{"formula": "LiAg₂Cd", "sg": "Fm3̄m", "case": "(110) surface plane, 6.9 Å film", "xc": "PBE", "remark": "doubtful", "density of states within about 0.2 eV of the Fermi energy [states/eV per atom]": 0.376}
{"formula": "In₃AlO₆", "sg": "R3", "case": "Va_Al× center, 40-atom cell", "xc": "PBE", "average outward breathing displacement of the defect's nearest neighbours [Å]": 0.236, "maximum host-atom displacement [Å]": 0.262}
{"formula": "TiPt₂S₂Se₄", "sg": "P3m1", "case": "As_Se center (site 4 of 4), 25% As", "xc": "PBE+D3(BJ)", "density of states within about 0.4 eV of the Fermi energy [states/eV per atom]": 0.446}
{"formula": "HfWN2", "sg": "P-6m2", "case": "(11-20) surface, 4.4 Å film", "xc": "PBEsol", "work function [eV]": 3.50}
{"formula": "BiTaTe₄", "sg": "Pmn2₁", "xc": "HSE06", "theoretical band gap [eV]": 0.00}
{"formula": "PtCuAl₄", "sg": "I422", "case": "Ru_Pt center, 1 in 4", "xc": "PBEsol", "substitution energy [eV]": 0.92}
{"formula": "Pb2SeTe", "sg": "R-3m", "case": "(11-20) surface, 4.5 Å film", "xc": "r2SCAN", "remark": "doubtful: it includes the strain energy of another functional's geometry", "surface formation energy [J m⁻²]": 0.23}
{"formula": "orthorhombic germanium(II) sulfide", "sg": "Pnma", "case": "two-dimensional (2D) nanosheet, 1 layer", "xc": "HSE06@PBE", "IP [eV]": 5.27, "expt.": "GeS (orthorhombic (GeS-type, Pnma)): ionisation energy = 5.7 eV (photoemission)"}